Calculations on the tetragonal As2BaNi2 (1 0 0) surface [I4/mmm] (8.3 Å slab) with DFT-PBE yield a work function of 3.7 eV.
Calculations on NbO4Ru [Cmmm] with DFT-r2SCAN yield a magnetic moment of 0.2 μB/atom.
With DFT-PBE, we obtain for the N5Nb3 (0 0 1) surface [Cmcm] (5.2 Å slab) an electron affinity of 4.9 eV.
With DFT-HSE06, we obtain for the Pb2SSe (1 0 0) surface [Pmn21] (4.3 Å slab) an ionization potential of 5.2 eV.
With MACE-MPA-0 (machine-learned potential), we obtain for a neutral Sn vacancy in SnSiC2 [P-4m2] (32-atom cell, from the pure elements) a formation energy of 2.4 eV.
With PBE+D3(BJ), we obtain for SSb8Se5Te6 [P1] a density of 6.230 g/cm³, a mean distance to the nearest neighbour of 2.851 Å, a lattice constant a of 8.251 Å, a lattice constant b of 8.264 Å, a lattice constant c of 10.06 Å and a mean distance from S to its 3 nearest neighbours of 2.699 Å.
Calculations on a neutral Al vacancy in AlGaN2 [P-4m2] (32-atom cell) with DFT-PBEsol (remark: doubtful: the cell, or its vacuum, may be too small for this result) yield a net spin moment of the cell of 1 μB and a largest spin moment on one atom of 0.328 μB.
With DFT-PBEsol, we obtain for an Al_In^{×} center in AlInN2 [R3m] (relative to the pure elements, supercell of 28 atoms) a formation energy of -3.3 eV.
With SevenNet-0 (machine-learned potential), we obtain for the N2VW (1 0 0) surface [Imm2] (7.1 Å slab) a surface energy of 1.8 J/m2.
Calculations on CSi7 [P-43m] with DFT (LDA) yield a density of states within about 0.4 eV of the Fermi level of 0.076 states/eV per atom.
Measurements on LiMgN (alloy, Fm-3m) find a band gap of 3.3 eV. With r2SCAN+rVV10, we obtain for LiMgN [P42/mmc] a calculated smallest direct gap of 2.752 eV.
Calculations on the delta′-NTi2 (0 0 1) surface (11.0 Å slab) with DFT (LDA) yield a work function of 3.4 eV.
With DFT-PBEsol, we obtain for the (10-10) surface of Hf3CN2 [P-3m1] (11.2 Å film) a work function of 4.1 eV.
Calculations on the (110) surface of Fe2CoNi [P4/mmm] (6.2 Å film) with DFT-PBE yield a surface energy of 2.0 J/m2.
Calculations on a Mo_W^{×} center (site 1 of 2) in MoSe2Te2W [P3m1] (relative to the pure elements, supercell of 36 atoms) with DFT (LDA) (remark: doubtful: it includes the strain energy of another functional's geometry) yield a formation energy of -0.5 eV.
With DFT-PBEsol, we obtain for the C2SiTa (10-10) surface [P63mc] (13.9 Å slab) (remark: doubtful: it includes the strain energy of another functional's geometry) a surface energy of 1.9 J/m2.
With PET-OMat-S (machine-learned potential), we obtain for a Si_Ge^{×} center (site 2 of 2) in Ge3Si [C2/m] (biaxially strained by +0.8% in the (100) plane ({111} in cubic notation), cell of 32 atoms, silicon-rich conditions) a formation energy of 0.0 eV.
Calculations on a Ba_La center (next to 16 Al) in Al7CuLa2 [P4mm] (x_Ba = 10%) with DFT-r2SCAN yield a density of states within about 0.4 eV of the Fermi level of 0.306 states/eV per atom.
Calculations on YInScAlN4 [Cm] with GLLB-SC yield a calculated smallest direct gap of 3.428 eV.
Calculations on the Co2FeNi (1 0 0) surface [I-4m2] (5.2 Å slab) with DFT-PBEsol yield a magnetic moment of 1.7 μB/atom.
With DFT-PBE, we obtain for the SSeZn2 (11-20) surface [P3m1] (9.7 Å slab) an electron affinity of 3.2 eV.
Calculations on Mg5Al2Zn [Amm2] with DFT-PBE yield a bulk modulus of 46 GPa.
With DFT-PBE, we obtain for GeO4Si [Cmmm] a calculated widest gap near the Fermi level of 2.599 eV and a calculated gap between filled and empty levels of 2.599 eV.
With DFT (LDA), we obtain for the (110) surface of zinc-blende HgSe [F-43m] (4.3 Å film) (remark: doubtful: it includes the strain energy of another functional's geometry) a surface energy of 0.3 J/m2.
With DFT-r2SCAN, we obtain for CdHgTe2 [P-4m2] a calculated band gap of 0.3 eV.
With DFT-PBE, we obtain for HfO4Ti [P21] a volume of 11 Å³/atom.
With DFT (LDA), we obtain for the (11-20) surface of HfTaN2 [P-6m2] (6.0 Å film) (remark: doubtful: it includes the strain energy of another functional's geometry) a surface energy of 3.1 J/m2.
In experiments on CdFe2O24P6Sb2 (R-3), a = 8.313, c = 21.996 Å (295 K, powder X-ray diffraction). With DFT-PBE, we obtain for CdFe2O24P6Sb2 [R-3] a lattice constant a of 8.473 Å, a lattice constant c of 22.28 Å, a density of 3.731 g/cm³, a mean distance to the nearest neighbour of 1.616 Å and a mean distance from Fe to its 6 nearest neighbours of 2.029 Å.
With DFT-r2SCAN, we obtain for a Vac_Sc^{×} center (site 3 of 3) in B-type O3Sc2 (scandium-rich, 45 atoms/cell) a formation energy of 13.8 eV.
With PBEsol+D3(BJ), we obtain for a neutral Si vacancy in Mg2GeSiN4 [Pc] (32-atom cell, from the pure elements) (remark: doubtful: it includes the strain energy of another functional's geometry) a formation energy of 12.2 eV.
Calculations on PtCoAl [I4mm] with DFT (LDA) yield a calculated band gap of 0.0 eV.
Experiment gives TiO2 (rutile, P42/mnm) a mean surface energy of 2.2 J/m² (anhydrous surface). Calculations on the (100) surface of rutile TiO2 [P42/mnm] (9.2 Å film) with DFT-PBE (remark: doubtful: it includes the strain energy of another functional's geometry) yield a surface energy of 0.6 J/m2.